Calculated properties

| Compound | Symmetry | Case | Functional | Remark | Atomic volume [Å3/atom] | expt. |
|---|---|---|---|---|---|---|
| wurtzite aluminium nitride | - | under uniaxial strain of +1% in the [11-20] direction | revPBE+D3(BJ) | - | 10.3 | unstrained AlN (P63mc): volume = 10.43 Å³/atom (diffraction) |
| Ni$_2$Cu$_3$Al$_2$ | R3m | ε$_{biax}$ = -1% in the (0001) plane | DFT-PBEsol | - | 11.7 | - |
| half-Heusler TiPtGe | - | - | DFT-r2SCAN | - | 17.5 | - |
| In$_5$GaP$_6$ | Pm | under uniaxial strain of -3% in the [010] direction | PET-OMat-S+D3(BJ) (machine-learned potential) | - | 24.3 | - |
| ordered Ba$_{0.5}$Ca$_{0.5}$Si$_2$ | P2/m | - | DFT-PBE | - | 23.9 | - |
| AlBNP | P-6m2 | under uniaxial strain of -4.5% in the [11-20] direction | PET-MAD-S 1.6+D3(BJ) (machine-learned potential) | - | 13.9 | - |
| ordered CdS$_{0.5}$Te$_{0.5}$ | P3m1 | - | DFT-r2SCAN | - | 30.2 | - |
| HfSi2 | Fddd | - | DFT (LDA) | - | 15.5 | HfSi2 (Cmcm): volume = 16.23 Å³/atom (diffraction) |
| In$_3$P$_2$As | P3m1 | - | DFT-PBE | - | 27.5 | - |
| TiAl4 | R-3m | - | SevenNet-0 (machine-learned potential) | - | 16.4 | - |
| cubic barium zirconium oxide | Pm-3m | under uniaxial strain of -1.6% in the [110] direction | DFT-PBEsol | - | 14.6 | unstrained BaZrO3 (Pm-3m): volume = 14.73 Å³/atom (diffraction) |
| GeSi$_3$C$_3$Sn | P3m1 | - | PET-OMat-S (machine-learned potential) | - | 14.2 | - |
| FeCo$_2$Ni | Pmm2 | - | PET-OMat-S (machine-learned potential) | - | 11.0 | - |
| diantimony tritelluride | R-3m | under uniaxial strain of +3% in the [11-20] direction | PET-OMat-S+D3(BJ) (machine-learned potential) | - | 32.0 | unstrained Sb2Te3 (R-3m): volume = 31.97 Å³/atom (302 K, diffraction) |
| MgCr$_4$S$_8$ | R3m | under uniaxial strain of +4.5% in the [11-20] direction | DFT-PBE | - | 18.6 | - |
| rock-salt vanadium(IV) carbide | - | - | DFT-PBEsol | - | 8.7 | volume = 9.14 Å³/atom (diffraction) |
| Ba2ZrSnO6 | P4/mmm | - | DFT-PBE | - | 14.9 | - |
| ordered Si$_{0.5}$Ge$_{0.5}$ | P6$_3$/mmc | - | GFN1-xTB (tight binding) | - | 18.6 | - |
| Ba$_2$NiVO$_6$ | Fm-3m | - | PBE+U | - | 13.0 | - |
| ordered Cd$_{0.5}$Zn$_{0.5}$Se$_{0.5}$Te$_{0.5}$ | R3m | - | Stillinger-Weber (force field) | - | 28.1 | - |
| ordered W$_{0.25}$Mo$_{0.75}$S$_{1.5}$Se$_{0.5}$ | Cm | - | DFT (LDA) | - | 17.7 | - |
| Mg$_6$CuSn | Amm2 | ε$_{biax}$ = +1% in the (001) plane | CHGNet 0.3.0 (machine-learned potential) | - | 21.4 | - |
| HfSi2O6 | C2 | - | DFT-PBE | - | 16.2 | - |
| VWO5 | I4mm | - | PET-OMat-S (machine-learned potential) | - | 17.5 | - |
| Al$_3$BN$_4$ | P-43m | ε$_{biax}$ = +1.2% in the (001) plane | DFT-PBEsol | - | 9.3 | - |
| HfGe2TiO8 | C2/m | - | DFT-r2SCAN | - | 10.4 | - |
| In8P3As5 | Pm | +1% biaxial strain in the (001) plane | DFT-PBEsol | - | 27.5 | - |
| gadolinium indate | C2/m | - | DFT-PBE | - | 15.0 | GdInO3 (P63cm): volume = 14.27 Å³/atom (273 K, diffraction) |
| ordered InGa$_{0.5}$Al$_{0.5}$O$_3$ | R3 | under uniaxial strain of +1.5% in the [0001] direction | DFT-PBE | - | 11.3 | - |
| Mg$_2$AuAg | Fm-3m | ε$_{biax}$ = -3% in the (111) plane | revPBE | - | 17.9 | - |
| Ru$_7$Cu | P4/mmm | - | GFN1-xTB (tight binding) | doubtful: it relaxed to a cell whose proportions differ from the given one's by over 8% | 14.7 | - |
| Ge7Si3 | R3m | +1% biaxial strain in the (11-20) plane | DFT-PBE | - | 23.0 | - |